Simulation summary

Q: What does HSE06 give for BaSrInNbO6 (No. 216)?
A: The calculated band gap is 5.2 eV.

Task: estimate the HSE06 result for HgS2O7 (P21/c).
Answer: calculated band gap 4.6 eV

Q: What does DD-r²SCANH with spin-orbit coupling give for Ag2CdSnSeS3 (No. 7)?
A: The calculated band gap is 1.6 eV.

Task: estimate the r²SCAN result for Ca7GeRu16O48 (P31m).
Answer: calculated band gap 0.8 eV

Q: What does HSE06 give for hexagonal ErInO3 (remark: 4f levels left out)?
A: The calculated band gap is 3.5 eV.

Q: What does HSE06 give for Ag3PSe4 (No. 31)?
A: The calculated band gap is 1.4 eV.

Task: estimate the HSE06 result for Be2Ge2AsP3 (No. 5).
Answer: calculated band gap 1.5 eV

Task: estimate the r²SCAN+rVV10 result for Ag16Hg7MnSn8Se8S24 (No. 8).
Answer: calculated band gap 0.2 eV

Task: estimate the r²SCAN result for Mg2HfS4 (Pnma).
Answer: calculated band gap 2.9 eV

Task: estimate the evGW0 result for CaY2S4 (No. 62).
Answer: calculated band gap 3.5 eV

Q: What does r²SCAN+rVV10 give for Cd2TeSe (No. 115)?
A: The calculated band gap is 0.9 eV.

Q: What does r²SCAN give for LiNbO3-type MgSnO3?
A: The calculated band gap is 3.2 eV.
Experimentally, MgSnO3 (phase not stated) has an optical gap of 3.38 eV (film, direct allowed, spray-deposited from 1:1 Mg:Sn solution, annealed at 500 C, Tauc plot).

Task: estimate the HSE06 result for Ag2CdGeS4 (No. 82).
Answer: calculated band gap 2.0 eV
Experimentally, Ag2CdGeS4 (Pna21) has a band gap of 2.32 eV (UV/vis/NIR diffuse reflectance).

Task: estimate the DD-RSH-CAM with spin-orbit coupling result for ZrSnO4 (No. 13).
Answer: calculated band gap 6.5 eV

Q: What does an optimally tuned hybrid with spin-orbit coupling give for BaBi2O6 (No. 162)?
A: The calculated band gap is 3.6 eV.
When it is measured, the optical gap is 2.6 eV (diffuse reflectance).

Q: What does HSE06 give for GaNbO4 (No. 12)?
A: The calculated band gap is 5.2 eV.

Q: What does an optimally tuned hybrid with spin-orbit coupling give for CuNbO3 (No. 12)?
A: The calculated band gap is 2.8 eV.
In the lab, CuNbO3 (C2/m) shows a band gap of 2.0 eV.

Q: What does HSE06 give for BiRuO5 (No. 1)?
A: The calculated band gap is 1.1 eV.

Task: estimate the DD-RSH-CAM with spin-orbit coupling result for Mg3CdS4 (P-43m).
Answer: calculated band gap 4.7 eV

Task: estimate the r²SCAN result for Fe64RhSi63 (Pm-3m).
Answer: calculated band gap 0.0 eV

Q: What does r²SCAN give for Ca2NiRh3 (No. 166)?
A: The calculated band gap is 0.0 eV.

Q: What does an optimally tuned hybrid with spin-orbit coupling give for CuGa5Se8 (No. 111)?
A: The calculated band gap is 1.9 eV.

Task: estimate the r²SCAN result for MnFe4Ga (P-1).
Answer: calculated band gap 0.0 eV

Q: What does G0W0 with spin-orbit coupling give for BiGa2Se4 (No. 126)?
A: The calculated band gap is 2.4 eV.

Q: What does r²SCAN give for CuGaSeS (No. 24)?
A: The calculated band gap is 0.9 eV.
Measurements on CuGaSeS (I-42d) find an optical gap of 1.92 eV (temperature not clearly stated, probably 77 K, absorption).

Task: estimate the r²SCAN result for Zr2As3Se (P-4m2) (no spin).
Answer: calculated band gap 0.0 eV

Task: estimate the r²SCAN result for CdIn2GeN4 (No. 31).
Answer: calculated band gap 0.7 eV

Task: estimate the HSE06 result for PrB3O6 (No. 15) (remark: 4f levels left out).
Answer: calculated band gap 7.3 eV

Q: What does GW (G0W0 from r²SCAN) give for SmZrF7 (No. 4) (remark: 4f levels left out)?
A: The calculated band gap is 11.0 eV.

Task: estimate the HSE06 result for K3NbSe4 (No. 62).
Answer: calculated band gap 2.7 eV

Task: estimate the G0W0 with spin-orbit coupling result for AgHg2AlS4 (No. 121).
Answer: calculated band gap 1.6 eV

Task: estimate the r²SCAN result for Y5Ni2Bi (I4/mcm).
Answer: calculated band gap 0.0 eV